Computed values

Sb2AsS2 (C2/m, No. 12) / r2SCAN / average high-frequency dielectric constant ε∞: 14.70 / average total dielectric constant (electronic + ionic): 81.9 / mean energy ⟨ħω⟩ of the polar phonon modes: 16 meV / average phonon energy: 20 meV
SrCaAuBi (F-43m, No. 216) / r2SCAN+rVV10 and r2SCAN / average high-frequency dielectric constant ε∞: 27.65
Cu6SnWSe8 (F-43m, No. 216) / r2SCAN / average high-frequency dielectric constant ε∞: 9.23
Au2SeS (Cm) / r2SCAN+rVV10 and r2SCAN / average high-frequency dielectric constant ε∞: 12.61
CdGeAsP (I2_12_12_1, No. 24) / r2SCAN / average high-frequency dielectric constant ε∞: 12.39
Na3GaS3 (P2_1/c, No. 14) / r2SCAN / average high-frequency dielectric constant ε∞: 3.70 / average total dielectric constant (electronic + ionic): 9.6 / mean energy ⟨ħω⟩ of the polar phonon modes: 30 meV / average phonon energy: 22 meV
hexagonal Ge2Sb2Te5 (P-3m1) / r2SCAN+rVV10 and r2SCAN / average high-frequency dielectric constant ε∞: 48.27; vs measured: Ge2Sb2Te5 (alloy, Fm-3m): electronic permittivity = 37.1 (film, FTIR reflectance and ellipsometry)
Y2(CN2)3 (yttrium cyanamide) (C2/m, No. 12) / r2SCAN / average high-frequency dielectric constant ε∞: 4.20 / average total dielectric constant (electronic + ionic): 10.5 / mean energy ⟨ħω⟩ of the polar phonon modes: 59 meV / average phonon energy: 74 meV
BaAg2SiTe3Se (Cm, No. 8) / r2SCAN+rVV10 and r2SCAN / average high-frequency dielectric constant ε∞: 7.87
Bi5CuS8 (C2) / r2SCAN / average high-frequency dielectric constant ε∞: 13.28
AgInTeSe (I212121) / r2SCAN+rVV10 and r2SCAN / average high-frequency dielectric constant ε∞: 9.12
Sr3Sn2O7 (Cmcm, No. 63) / r2SCAN / average high-frequency dielectric constant ε∞: 3.76
Cu2InGaSe4 (I-4) / r2SCAN / average high-frequency dielectric constant ε∞: 10.59
Ca8PtN4 (F-43m, No. 216) / r2SCAN / average high-frequency dielectric constant ε∞: 12.17
RbSc(SO4)2 (P-3m1, No. 164) / r2SCAN / average high-frequency dielectric constant ε∞: 2.49
1T-ZrSe2 (P-3m1) / r2SCAN / average high-frequency dielectric constant ε∞: 10.60 / average total dielectric constant (electronic + ionic): 35.9 / mean energy ⟨ħω⟩ of the polar phonon modes: 28 meV / average phonon energy: 18 meV